First-principles data

1. (100)-oriented orthorhombic Sc2GaN3 surface (space group Cmc21), 5.4 Å slab: DFT-r2SCAN E_vac − E_CBM 1.91 eV
2. AlN, N_i^{0} center, biaxially strained by -0.5% in the (0001) plane, cell of 36 atoms: DFT-PBEsol theoretical largest energy gap near the Fermi level 2.093 eV, theoretical electronic gap between occupied and empty levels 0.154 eV [experimental value: undoped AlN (wurtzite, P63mc): band gap 6.2 eV (300 K, direct)]
3. monoclinic MgCdZnO3 (space group P21/m), Cu_Cd center, 1 out of 4: PET-OMat-S (machine-learned potential) ΔE_sub 1.26 eV
4. spinel Hf3N4, V_Hf^{0} center (6-fold site), supercell of 28 atoms: DFT-HSE06 (remark: doubtful: the moment doesn't fit the electron count, so bands are partly filled on this k-mesh) theoretical largest energy gap near the Fermi level 0.921 eV, theoretical electronic gap between occupied and empty levels 0.000 eV, total magnetization of the cell 2.5 μB, largest atomic spin magnetic moment 0.287 μB [experimental value: undoped Hf3N4 (I-43d): band gap 1.8 eV (at an unstated temperature, by x-ray absorption and emission)]
5. CuAl6 (space group C2/m): DFT-PBEsol average volume per atom 15.4 Å3/atom
6. monoclinic FeAsS (space group P21/c): DFT-PBEsol E_f -0.60 eV atom⁻¹
7. (100)-oriented orthorhombic PdAuSn8 surface (space group C222), 9.9 Å slab: DFT-PBE average nearest-neighbour interatomic distance 2.771 angstrom, film thickness (nucleus to nucleus) 8.991 angstrom, shortest interatomic distance 2.711 angstrom
8. monoclinic ZrSnSe4 (space group P2/m): PBE+D3(BJ) average volume per atom 25.2 Å3/atom